First-principles data

Compound, Space group, Case, Functional, Remark, Result, observed
ordered GaP0.6As0.4, #119, same cell size and shape as In5P3As2, PBEsol, -, mean NN distance 2.571 angstrom; average nearest-neighbor distance at the 4-coordinate Ga site 2.582 angstrom, -
BaSrO2, R-3m, -4.5% biaxial strain in the (0001) plane, PBE, -, mean atomic volume 18.6 Å³ per atom, -
InAl2Sb3, #44, -, PBEsol+SOC, -, calculated minimum vertical band gap 0.556 eV, -
L10 AuCu, P4/mmm, -, r2SCAN, -, mean atomic volume 14.5 Å³ per atom, volume 14.39 Å³/atom (diffraction)
SrTaO3, #221, same cell size and shape as BaTaO3, PBEsol, -, mean NN distance 2.211 angstrom; average nearest-neighbor distance at the 12-coordinate Sr site 2.887 angstrom, -
Cd3PBi, #67, at p = 0.5 GPa, PW91, doubtful, electronic density of states near the Fermi level (within about 0.2 eV) 0.327 states/eV per atom, -
ordered Ge0.5Si0.5O2, #4, under +0.75% shear between [001] and [010], PBEsol, -, electron band mass 0.67 m_e, -
Ba2CaNb3O9, #65, uniaxial strain ε = -1% along [100], PBEsol, -, mean atomic volume 13.2 Å³ per atom, -
tetragonal PbTiO3, -, (001) plane strained biaxially by +3%, PBEsol, doubtful, lowest Γ-point phonon frequency excluding acoustic modes (imaginary reported as negative) -95.29 cm^-1, -
Bi2ScAlO6, #146, -, SevenNet-l3i5 (machine-learned potential), -, bulk modulus B 107 GPa, -
L10 FePd, -, FM state, SCAN, doubtful: it includes the strain energy of another functional's geometry, formation enthalpy -0.20 eV/atom, -
VPO5, #12, -, PBE, doubtful: it includes the strain energy of another functional's geometry, formation enthalpy -2.14 eV/atom, "VPO5 (phase not stated): formation enthalpy -1658.5 kJ/mol, or -2.4556 eV/atom (298 K)"
CuSnO2, Imma, -1% biaxial strain in the (100) plane, PBEsol, -, a 5.346 angstrom; lattice parameter b 5.356 angstrom; unit-cell edge length c 9.179 angstrom; ρ_calc 5.415 g/cm^3; mean NN distance 2.003 angstrom; shortest bond length from O to its first coordination sphere 1.927 angstrom, -
TiC, #194, -, PBEsol, -, mean atomic volume 11.8 Å³ per atom, TiC (Fm-3m): volume 10.13 Å³/atom (diffraction)
Bi2Te3, -, "atomically thin sheet, uniaxially strained by +1% along a shortest lattice vector", RPBE+D3, -, E_vac − E_VBM 5.30 eV, -
BiSbSe2Te, R3m, -2% uniaxial strain along [1-100], PBE+D3(BJ), -, mean atomic volume 28.6 Å³ per atom, -
ordered Hf0.25Ti0.75O2, #12, uniaxial strain ε = -1.5% along [010], PBEsol, -, calculated minimum vertical band gap 1.987 eV, -
Na3LiS4, P-3m1, +2.4% biaxial strain in the (0001) plane, HSE06@PBE, -, calculated bandgap 2.49 eV, -
CoPdSi2, #4, uniaxial strain ε = -1.5% along [010], PBEsol, -, distance from Si to its farthest first-shell neighbor 3.003 angstrom; average transverse strain 0.587 %, -
GaAlO3, #8, (001) plane strained biaxially by -1.6%, PBE, -, a 11.99 angstrom; lattice parameter b 2.963 angstrom; unit-cell edge length c 5.844 angstrom; ρ_calc 4.766 g/cm^3; mean NN distance 1.834 angstrom; shortest bond length from Ga to its first coordination sphere 1.832 angstrom, -
PbNbAsO6, #149, -, PBE, doubtful, one-third of the trace of the high-frequency dielectric tensor 5.173; isotropically averaged refractive index n(λ → ∞) 2.274, -
MgF2, Pa-3, at 5 GPa, PBE, -, calculated bandgap 7.36 eV, MgF2 (P42/mnm) at ambient pressure: optical gap 11.8 eV (single crystal)
Mn2FePtNi4, #25, (010) plane strained biaxially by +1.5%, MACE-MPA-0 (machine-learned potential), -, strain energy per atom 4.227 meV per atom; mean in-plane normal stress in the tension-positive convention 3.529 GPa, -
Cs3KAg2As2, Pm, -, HSE06@PBE, -, calculated minimum vertical band gap 1.508 eV, -
ordered Sn0.25Ge0.25Si0.5O2, #35, -, MACE-MPA-0+D3(BJ) (machine-learned potential), -, bulk modulus B 244 GPa, -
CdS, P63mc, on the lattice of CdSe, PET-OMat-S (machine-learned potential), -, Hill shear modulus 17.98 GPa; polycrystalline Young's modulus (Hill) 44.04 GPa; C11 52.08 GPa; C12 16.82 GPa; C13 11.51 GPa; C33 56.26 GPa, "unstrained CdS (P63mc): shear modulus 15 GPa; unstrained CdS (hexagonal (6mm), P63mc): C11 84.2 GPa (single crystal); unstrained CdS (hexagonal, P63mc): Young's modulus 42 GPa (polycrystal, 293 K), C12 53.2 GPa (single crystal, constant electric field), C13 46.2 GPa (single crystal, constant electric field); unstrained CdS (wurtzite, P63mc): C33 93.8 GPa (300 K)"
Au4InBi, #146, "uniaxial ε_[0001] = +3%, ε_⊥ = 0", PBEsol, without LO-TO splitting, top zone-centre optical mode 172 cm^-1, -
SrCr3Mn4O12, #204, -, PBE+U, -, formation enthalpy -2.11 eV/atom, -
AgNaF2, #166, -, PET-MAD-S 1.6 (machine-learned potential), -, lowest Γ-point phonon frequency excluding acoustic modes (imaginary reported as negative) 82.33 cm^-1, -
rock-salt PbSe, Fm-3m, "+1.6% biaxial strain in the (001) plane, other dimensions held", PBE, without LO-TO splitting, top zone-centre optical mode 29 cm^-1, "unstrained PbSe (NaCl type, Fm-3m): zone-centre TO phonon 44 cm⁻¹ (77 K)"
ordered In0.75Al0.25Sb, #25, -, SevenNet-0 (machine-learned potential), -, mean atomic volume 34.9 Å³ per atom, -
tetragonal CrB, -, under +2.25% shear between [110] and [001], vdW-DF-C09, -, electronic density of states near the Fermi level (within about 0.2 eV) 0.528 states/eV per atom, -